First-principles data

monoclinic NbO(PO₄) (space group C2/m) / r²SCAN / volume per atom 13.3 Å³ per atom; vs expt.: NbO(PO4) (P4/n): volume = 11.97 Å³/atom (diffraction)
Sr2Cd2SbAs2 (space group C2/m) / r2SCAN+rVV10 / volume per atom 27.7 Å³ per atom
KLi2PS4 (space group I-42m) / r²SCAN / volume per atom 21.4 Å³ per atom
hexagonal Mn₂Be₃B (space group P6₃/mmc) / r²SCAN / volume per atom 8.3 Å³ per atom
monoclinic RuOsSi₂ (space group P2₁) / r²SCAN / volume per atom 13.2 Å³ per atom
cubic Li₂PtSb (space group F-43m) / PBEsol / volume per atom 15.5 Å³ per atom
rhombohedral NiGeS (space group R3) / r²SCAN / volume per atom 14.8 Å³ per atom
rhombohedral La₃H₂S₂ (space group R-3m) / r²SCAN / volume per atom 21.2 Å³ per atom
RbAuBr3 (space group C2/m) / r2SCAN+rVV10 / volume per atom 32.4 Å³ per atom; vs expt.: volume = 33.93 Å³/atom (diffraction)
orthorhombic Na₂SiO₃ (space group Cmc2₁) / HSE06 / volume per atom 12.9 Å³ per atom; vs expt.: volume = 12.58 Å³/atom (diffraction)
rhombohedral Lu₂Cr₄GaAl (space group R-3m) / r2SCAN+rVV10 / volume per atom 17.3 Å³ per atom
tetragonal CaThCoH₅ (space group I4mm) / r²SCAN / volume per atom 10.8 Å³ per atom